Computed values

* Nb₃SBr₄Cl₃ (P3m1): r²SCAN+rVV10 calculated band gap 1.0 eV
* ZrS₁.₈₇₅Se₁.₁₂₅ (P2₁/m), substitutionally disordered alloy: DFT-HSE06 calculated band gap 1.7 eV
* CdO₀.₀₂₃Se₀.₉₇₇ (P6₃mc), substitutionally disordered alloy: DFT-HSE06 calculated band gap 1.5 eV
* Sn₀.₁₃₃Zn₀.₈₆₇O (P6₃mc), substitutionally disordered alloy: DFT-HSE06 (remark: The cell didn't keep the structure that is given, since its atoms moved up to 1.2 Å from their sites, so its values are those of a distorted form) calculated band gap 1.6 eV
* ZnSnSbP (I4̄2d), substitutionally disordered alloy: DFT-HSE06 calculated band gap 0.7 eV
* Ca0.375Sr0.625V4O9 (P4/n), random alloy: DFT-HSE06 calculated band gap 4.0 eV
* Al₁.₅Ti₀.₅O₃ (P1̄), substitutionally disordered alloy: DFT-HSE06 calculated band gap 2.4 eV
* C₂₂H₂₄La₂O₁₆ (P1̄): r²SCAN+rVV10 calculated band gap 3.8 eV
* NaCl-type praseodymium arsenide: r²SCAN+rVV10 (remark: 4f levels left out) calculated band gap 0.0 eV
* AgVOF₄ (P2₁/c): DFT-r2SCAN calculated band gap 1.8 eV
* Ti₀.₃₇₅V₀.₆₂₅O₂ (Pmma), substitutionally disordered alloy: DFT-HSE06 (remark: The cell didn't keep the structure that is given, since the atoms of one kind of site moved 0.15 Å together, so its values are those of a distorted form) calculated band gap 2.1 eV
* HfS0.481Te1.519 (P-3m1), random alloy: DFT-HSE06 calculated band gap 0.3 eV
* NiPtBi₄ (P2/m): r²SCAN+rVV10 calculated band gap 0.0 eV
* Ba₂MgPt (R3m): r²SCAN+rVV10 calculated band gap 0.0 eV
* Mg₀.₃₇₁Hg₀.₆₂₉Te (F4̄3m), substitutionally disordered alloy: DFT-HSE06 calculated band gap 1.1 eV
* Zr₈O₃N (C2/m): DFT-r2SCAN calculated band gap 0.0 eV
* stannite Cu2MnSnSe4 (I-42m): DFT-r2SCAN calculated band gap 0.2 eV [expt.: Cu2MnSnSe4 (kesterite, I-4): band gap = 0.88 eV (direct)]
* Gd0.25Dy0.75VO3 (Pnma), random alloy: DFT-HSE06 (remark: 4f levels left out) calculated band gap 2.4 eV
* HfRhGa (P6̄2m): DFT-r2SCAN calculated band gap 0.0 eV
* CuSb₆O₈(SO₄)₂ (P1̄): r²SCAN+rVV10 calculated band gap 1.4 eV
* In₀.₅Cu₁.₅O (Pn3̄m), substitutionally disordered alloy: DFT-HSE06 (remark: The cell didn't keep the structure that is given, since its atoms moved up to 1.4 Å from their sites, so its values are those of a distorted form) calculated band gap 0.4 eV
* Ti₄SiC₂ (Cmcm): DFT-r2SCAN calculated band gap 0.0 eV
* In₁.₃Sc₀.₇Si₂O₇ (C2/m), substitutionally disordered alloy: DFT-HSE06 calculated band gap 5.3 eV
* V1.875Ru0.125O5 (Pmmn), random alloy: DFT-HSE06 calculated band gap 2.0 eV
* Al₁.₅Ga₀.₅O₃ (R3̄c), substitutionally disordered alloy: DFT-HSE06 calculated band gap 6.8 eV [expt.: Ga0.5Al1.5O3 (alloy, R-3c): band gap = 7.88 eV (film, XPS energy-loss onset)]
* AlTa₀.₆₅Nb₀.₃₅O₄ (C2/m), substitutionally disordered alloy: DFT-HSE06 calculated band gap 5.4 eV
* In₀.₂Sc₁.₈Si₂O₇ (C2/m), substitutionally disordered alloy: DFT-HSE06 calculated band gap 6.3 eV
* Ca₄Ir₀.₅Pd₀.₅O₆ (R3̄c), substitutionally disordered alloy: DFT-HSE06 calculated band gap 1.5 eV
* SrV0.75Nb0.25O3 (Pm-3m), random alloy: DFT-HSE06 calculated band gap 1.5 eV
* Bi1.733Ga0.267Te3 (R-3m), random alloy: DFT-HSE06 calculated band gap 1.1 eV
* CdSi₀.₇₅Ge₀.₂₅P₂ (I4̄2d), substitutionally disordered alloy: DFT-HSE06 calculated band gap 2.0 eV
* ZrAl8C7 (R-3m): DFT-r2SCAN calculated band gap 0.0 eV